Simulation summary

stannite copper cadmium germanium selenide by HSE06 (remark: doubtful) -> calculated maximum bandgap in the neighbourhood of the Fermi energy 0.858 eV; vs experiment: band gap 1.29 eV (300 K)
Ge2STe (space group Cm), neutral Te-on-S antisite, 36-atom cell by PBE -> calculated maximum bandgap in the neighbourhood of the Fermi energy 0.546 eV, calculated E_LUMO − E_HOMO 0.546 eV